Calculations on Bi3Nb2Ta (Cm, no. 8) with r2SCAN meta-GGA yield a mean atomic volume of 22.9 Å3/atom. With PET-MAD-S 1.6 (machine-learned potential), we obtain for CdCa3F8 (Pm-3m, no. 221) a mean atomic volume of 13.4 Å3/atom. Calculations on Ni3PtSi4 (R3, no. 146) with DFT (PBE) yield a mean atomic volume of 12.4 Å3/atom. Calculations on chalcopyrite silver gallium selenide with PET-OMat-S (machine-learned potential) yield a mean atomic volume of 25.8 Å3/atom. Experiment gives it a volume of 24.42 Å³/atom (diffraction). Calculations on WMoN2 (P63/mmc) (+1.5% biaxial strain in the (0001) plane) with r2SCAN meta-GGA yield a mean atomic volume of 10.2 Å3/atom. With DFT-LDA, we obtain for Ge4S2SeTe (Pm, no. 6) a mean atomic volume of 21.7 Å3/atom. With PBEsol+D3(BJ), we obtain for NaIF2 (R-3m, no. 166) a mean atomic volume of 20.5 Å3/atom. With PET-OMAD-S (machine-learned potential), we obtain for TiZrHf2Si4 (Pm, no. 6) (under biaxial strain of -0.8% in the (010) plane) a mean atomic volume of 16.2 Å3/atom. With PET-MAD-S 1.6 (machine-learned potential), we obtain for Ga2PSb (P-4m2, no. 115) a mean atomic volume of 24.3 Å3/atom. Calculations on AlTi4Si3 (Pm, no. 6) (under biaxial strain of -2.4% in the (010) plane) with DFT (PBEsol) yield a mean atomic volume of 14.6 Å3/atom. With DFT (PBEsol), we obtain for SiGe (Cm, no. 8) (under biaxial strain of -1% in the (010) plane) a mean atomic volume of 21.1 Å3/atom. Calculations on Ca3PF3 (Pm-3m, no. 221) with SevenNet-0 (machine-learned potential) yield a mean atomic volume of 21.7 Å3/atom.